## FeCo5Pd intermetallic (space group R3m)
EAM (force field) results
volume: 11.9 Å³ per atom

## NiPdCu4Zn6 intermetallic (space group I4/mmm)
r²SCAN results
volume: 12.6 Å³ per atom

## InSH (space group Pm), uniaxial strain ε = -2% along [001]
r2SCAN+D3(BJ) results
volume: 22.0 Å³ per atom

## Pd4CdO8 (palladium cadmium oxide) (space group R-3m)
r²SCAN results
volume: 13.8 Å³ per atom

## Sr2CaPBi (space group P4/mmm)
AM05 results
volume: 35.2 Å³ per atom

## CH7N7O4 (space group Pc), (001)-plane biaxial strain: +0.75%
rVV10 results
volume: 9.1 Å³ per atom
experiment: unstrained CH7N7O4 (Pc): volume = 9.59 Å³/atom (293 K, diffraction)

## Ru7Ge3Si (space group P-6m2)
r2SCAN+D3(BJ)-ATM results
volume: 14.7 Å³ per atom

## TaV3Co4Si4 (tantalum vanadium cobalt silicide) (space group Pm)
PET-OMat-S (machine-learned potential) results
volume: 12.4 Å³ per atom

## TaMnCoAl intermetallic (space group F-43m), (110)-plane biaxial strain: +1.6%
r²SCAN results
volume: 13.1 Å³ per atom

## MgCdTe2 (magnesium cadmium telluride) (space group Amm2)
PET-MAD-S 1.6 (machine-learned potential) results
volume: 34.8 Å³ per atom

## Cd3MgS3Se (space group P4/mmm)
PET-MAD-S 1.6 (machine-learned potential) results
volume: 20.4 Å³ per atom

## BaSrCo2O6 (barium strontium cobalt oxide) (space group P-6m2)
r²SCAN results
volume: 12.4 Å³ per atom

## Zr3Mo2C2N3 (space group R3m), at a pressure of 5 GPa
r²SCAN results
volume: 11.5 Å³ per atom

## HfFe4Zr intermetallic (space group F-43m), uniaxial strain ε = +2% along [001]
DFT-LDA results
volume: 13.1 Å³ per atom

## Ag3Hg2F7 (silver mercury fluoride) (space group I4/mmm), at a pressure of 16 GPa
GGA-PBEsol results
volume: 12.9 Å³ per atom

## CeIrAl4Ga2 (space group P4/mmm), at 1.5 GPa
r2SCAN-L results
volume: 18.0 Å³ per atom

## TiNb4C4 (titanium niobium carbide) (space group I4/m), uniaxial strain ε = +2% along [110]
PET-MAD-S 1.6 (machine-learned potential) results
volume: 12.4 Å³ per atom

## C7Br5N (space group Pc)
rVV10 results
volume: 20.1 Å³ per atom

## TaNb2Mo2W6 intermetallic (space group Cm), (100)-plane biaxial strain: -1%
SevenNet-0 (machine-learned potential) results
volume: 16.6 Å³ per atom

## La6SiC2I6 (space group C2/m)
rev-vdW-DF2 results
volume: 32.9 Å³ per atom

## Nb8In intermetallic (space group I4/mmm)
HSE results
volume: 18.3 Å³ per atom

## HfTiVTa2C5 (space group Pm), (001)-plane biaxial strain: +1.6%
HSE results
volume: 10.9 Å³ per atom

## BaSrLaRuO6 (space group F-43m)
DFT-LDA results
remark: not the ground state
volume: 14.9 Å³ per atom

## RePd5 intermetallic (space group Cmmm)
r²SCAN results
volume: 14.7 Å³ per atom

## AgIn2PSe2 (space group I-4m2)
r²SCAN results
volume: 27.3 Å³ per atom

## tetragonal calcium titanium trioxide (space group I4/mcm), uniaxial strain ε = +0.75% along [110]
SOGGA11 results
volume: 11.6 Å³ per atom
experiment: unstrained CaTiO3 (I4/mcm): volume = 11.76 Å³/atom (298 K, diffraction)

## CuSiAsS (space group R3m)
HSE results
volume: 19.2 Å³ per atom

## Sc4FeAl3 (space group P4/mmm)
PET-OMat-S (machine-learned potential) results
volume: 18.4 Å³ per atom

## HgSnBi2 (space group Fm-3m), at 3 GPa
HSE results
volume: 26.9 Å³ per atom

## Tl2MnSnTe4 (space group I-42m)
MACE-MPA-0 (machine-learned potential) results
volume: 34.3 Å³ per atom
experiment: volume = 31.72 Å³/atom (175 K, diffraction)

## FeTi2S4 (space group Fd-3m)
PET-OMat-S (machine-learned potential) results
volume: 17.9 Å³ per atom

## Cu2InGaS4 (copper indium gallium sulfide) (space group I-42m), at a pressure of 3 GPa
PET-OMAD-S (machine-learned potential) results
volume: 18.8 Å³ per atom